Compound & Symmetry & Functional & Remark & Result & observed \\
\hline
Mg5NiO6 & C2/m & HSE06 & - & calculated least direct gap 5.70 eV & - \\
Mg$_2$CdTe$_3$ (magnesium cadmium telluride) & Cc & r2SCAN+rVV10 & - & calculated least direct gap 2.37 eV & - \\
cochromite (CoCr$_2$O$_4$) & - & r2SCANh & - & calculated least direct gap 3.16 eV; density 5.25 g/cm³; energy above competing phases -83 meV/atom & band gap = 2.5 eV (single crystal, 10 K, optical conductivity onset from reflectivity), density = 5.24 g/cm³ (spinel, X-ray density) \\
BaCu$_2$Te$_2$ (barium copper telluride) & Pnma & HSE06 & - & calculated least direct gap 1.28 eV & - \\
In2AsP & I-42d & HSE06+D3 & - & calculated least direct gap 1.09 eV; density 5.36 g/cm³; energy above competing phases 4 meV/atom & - \\
CaCo$_2$O$_4$ (calcium cobalt oxide) & Pnma & HSE06 & - & calculated least direct gap 3.55 eV & - \\
KHgCl3 & Pnma & HSE06 & - & calculated least direct gap 4.10 eV & - \\
stannite Cu$_2$MgSnSe$_4$ & - & HSE06 & - & calculated least direct gap 1.04 eV; density 5.01 g/cm³; energy above competing phases -4 meV/atom & density = 5.197 g/cm³ (tetragonal, polycrystal, calculated from X-ray cell) \\
AlSiCN & Pmn21 & HSE06 & - & calculated least direct gap 4.78 eV & - \\
PbGeO$_4$ & I-4 & HSE06 & - & calculated least direct gap 3.19 eV & - \\
Na$_2$PdO$_2$ (sodium palladium oxide) & Immm & HSE06+D3 & - & calculated least direct gap 3.94 eV; density 4.78 g/cm³; energy above competing phases -99 meV/atom & Na2PdO2 (orthorhombic): density = 4.6 g/cm³ (X-ray density, X-ray diffraction) \\
CuCrSe$_2$ (copper chromium selenide) & R3m & HSE06 & - & calculated least direct gap 1.69 eV; calculated band gap with spin-orbit coupling 0.83 eV & - \\
zircon-type DyVO$_4$ & - & HSE06 & 4f levels left out & calculated least direct gap 4.49 eV & band gap = 3.72 eV (powder, diffuse reflectance) \\
AgZn2F5 & Cmcm & r2SCAN0 & - & calculated least direct gap 4.58 eV; density 5.43 g/cm³; energy above competing phases 36 meV/atom & - \\
BaZnMoF$_7$ (barium zinc molybdenum fluoride) & P2$_1$/c & HSE06 & - & calculated least direct gap 4.52 eV & - \\
Ga2AlN3 & Cmc21 & HSE06 & - & calculated least direct gap 4.02 eV & Ga2AlN3 (alloy, P63mc): band gap = 4.09 eV (film, photoluminescence peak) \\
Ba$_3$NiO$_4$ (barium nickel oxide) & Pbam & HSE06 & - & calculated least direct gap 1.79 eV; calculated band gap with spin-orbit coupling 1.70 eV & - \\
Al2GeSe & I-42d & HSE06 & - & calculated least direct gap 1.99 eV & - \\
BeAl$_2$SiN$_4$ & I-42m & r²SCAN & - & calculated least direct gap 4.04 eV & - \\
zircon-type ScVO4 & I41/amd & HSE06+D3 & - & calculated least direct gap 4.28 eV; density 3.87 g/cm³; energy above competing phases -67 meV/atom & optical gap = 3.49 eV (77 K, lowest band of the luminescence excitation spectrum), density = 3600 kg/m³ \\
AgClF & P21/c & HSE06 & - & calculated least direct gap 1.97 eV; density 3.30 g/cm³; energy above competing phases 49 meV/atom & - \\
KScS2 & P63/mmc & HSE06 & - & calculated least direct gap 3.71 eV & - \\
YSc$_3$O$_6$ (yttrium scandium oxide) & P2$_1$/m & HSE06 & - & calculated least direct gap 4.26 eV & - \\
ordered GaSb$_{0.5}$P$_{0.5}$ & P-4m2 & HSEsol & - & calculated least direct gap 0.83 eV; calculated band gap with spin-orbit coupling 0.64 eV; density 5.11 g/cm³; energy above competing phases 76 meV/atom & - \\